First-principles data

* Mg3ZnS3Te (Pm): HSE calculated lowest direct band-gap energy E_dir 2.901 eV, 50th-percentile optical transition energy 7.258 eV
* ilmenite-type SnZnO₃ (R-3): B3LYP calculated lowest direct band-gap energy E_dir 3.674 eV, 50th-percentile optical transition energy 10.90 eV; vs lab value: band gap = 3.7 eV (powder, optical absorption)
* BaKAs (F-43m), on the lattice of KBaSb: SOGGA calculated lowest direct band-gap energy E_dir 1.151 eV
* CdHg₅S₃Se₃ (P3m1): HSE calculated lowest direct band-gap energy E_dir 0.200 eV
* SnTeS4 (P-1), +1% biaxial strain in the (100) plane: evGW@r2SCAN calculated lowest direct band-gap energy E_dir 1.769 eV
* Co₈P₈Te₅Se₃ (P1): TPSSh calculated lowest direct band-gap energy E_dir 1.276 eV
* anti-Ruddlesden-Popper Sr₄Sb₂O (I4/mmm): WC calculated lowest direct band-gap energy E_dir 1.021 eV
* NaSbV4O12 (P-1): r²SCAN calculated lowest direct band-gap energy E_dir 1.617 eV
* MgCa₂Si₂S₇ (P-42₁m): GGA-PBEsol calculated lowest direct band-gap energy E_dir 3.091 eV
* Ca4Bi2O (I4/mmm), +4.5% biaxial strain in the (100) plane, other dimensions held: SOGGA11-X calculated lowest direct band-gap energy E_dir 2.627 eV
* Sn₂HgCdS₄ (I-42m): LDA calculated lowest direct band-gap energy E_dir 0.615 eV
* CaB₄O₇ (Cmcm): HSE calculated lowest direct band-gap energy E_dir 8.898 eV
* ordered Al₀.₅Ga₀.₅Se (Cm): vdW-DF2 calculated lowest direct band-gap energy E_dir 1.593 eV
* MoF6 (P-31m), at 0.5 GPa: vdW-DF2 calculated lowest direct band-gap energy E_dir 3.702 eV
* PbSrO₃ (R-3c), on the lattice of SrTiO3: HISS calculated lowest direct band-gap energy E_dir 3.519 eV; vs lab value: unstrained PbSrO3 (Pnma): band gap = 1.76 eV (optical)
* CdIn2SiO6 (R3), +4.5% uniaxial strain along [0001]: HSE calculated lowest direct band-gap energy E_dir 2.798 eV
* C₁₀H₈Br₂Fe (P2₁), at 4 GPa: r2SCAN+D3(BJ) calculated lowest direct band-gap energy E_dir 3.222 eV
* AlAuS₂ (P4₂/m): M05-2X calculated lowest direct band-gap energy E_dir 6.946 eV
* zinc-blende AlP (F-43m): B3LYP calculated lowest direct band-gap energy E_dir 4.745 eV; vs lab value: smallest direct gap = 3.62 eV (experimental value from Madelung's handbook)
* anti-Ruddlesden–Popper Ca₄As₂O, -1.5% biaxial strain in the (100) plane: HSE calculated lowest direct band-gap energy E_dir 2.146 eV, strain energy 5.056 meV atom⁻¹, average in-plane stress (tensile positive) -2.344 GPa
* C₆H₈N₂O₂ (P2₁/c): HSE12s calculated lowest direct band-gap energy E_dir 3.374 eV
* Be₂Hg₂MgTe₅ (R3m): HSE calculated lowest direct band-gap energy E_dir 1.363 eV
* SO₂ (P4₂/mbc): HSE06+D3(BJ) calculated lowest direct band-gap energy E_dir 6.060 eV, 50th-percentile optical transition energy 10.68 eV
* P2-CoNaO₂: DSH calculated lowest direct band-gap energy E_dir 5.793 eV